First-principles data

When α-HGaO2 [Pnma] (+1.5% uniaxial strain along [010]) is calculated with HSE06@PBE, the calculated Eg^dir is 5.242 eV. Experimentally, HGaO2 (Pnma) has a band gap of 4.9 eV (nanostructure, UV-vis absorption).

We ran vdW-DF-C09 on a nanosheet of elemental phosphorus (isotropic in-plane strain of +0.8%) and found that its CBM depth below vacuum is 4.23 eV.

When AlB2-type niobium diboride [No. 191] (uniaxial strain ε = +1% along [0001]) is calculated with PBEsol, the softest optical mode frequency at q = 0 (negative if unstable) is 429.0 1/cm.

We ran PBE on Al3CuNi [No. 156] and found that its electronic density of states near the Fermi level (within about 0.2 eV) is 0.199 states/eV per atom.

We ran rev-vdW-DF2 on AuInNI [R3m] (on the lattice of AuGaNI) and found that its electronic density of states near the Fermi level (within about 0.2 eV) is 0.618 states/eV per atom and its Fermi-surface average of vF is 5.123 10⁵ m/s.

When LiSbTe2 [No. 74] is calculated with PET-OMat-S (machine-learned potential), the isotropic aggregate VS is 1.901 km s⁻¹ and the θD^el is 206.6 K.

We ran PET-OMAD-S (machine-learned potential) on ZrGeO4 [I-4m2] and found that its elastic stiffness constant C44 is 42.54 GPa, its Poisson's ratio (Hill) is 0.358, its speed of sound (longitudinal, polycrystalline) is 7.042 km s⁻¹, its isotropic aggregate VS is 3.308 km s⁻¹ and its θD^el is 478.8 K.

We ran PBEsol on Co2CuFe [No. 123] (in the unit cell of FeCo2Pd) and found that its calculated band gap is 0.00 eV.

When CsI2Rb [No. 123] is calculated with PBE+D3(BJ), the electron effective mass m* is 0.31 m₀.

We ran r2SCAN on InPdSi [No. 107] and found that its electronic density of states near the Fermi level (within about 0.2 eV) is 0.399 states/eV per atom.

We ran HSE06@PBE on Rb4GeS4 [P-43m] (-4.5% biaxial strain in the (001) plane) and found that its calculated Eg^dir is 3.596 eV.

We ran PET-OMAD-S+D3(BJ) (machine-learned potential) on MoS2Se2W [No. 187] ((0001) plane strained biaxially by +0.5%) and found that its average volume per atom is 17.7 Å3/atom.

When CdF6Sn [No. 148] is calculated with HSE06@PBE, the calculated Eg^dir is 5.932 eV.

When PdNiSi2 [P21/m] is calculated with optB88-vdW (remark: doubtful: the k-mesh, or the interpolation on it, may be too coarse), the electronic density of states near the Fermi level (within about 0.2 eV) is 0.325 states/eV per atom.

We ran PBEsol on C2GeSi [No. 186] and found that its average volume per atom is 11.2 Å3/atom.

When fluorite-type titanium(II) hydride ((110) plane strained biaxially by -0.75%) is calculated with PBEsol, the electronic density of states near the Fermi level (within about 0.2 eV) is 0.552 states/eV per atom, the Fermi-surface average of vF is 1.941 10⁵ m/s and the average in-plane stress (tensile positive) is -0.375 GPa.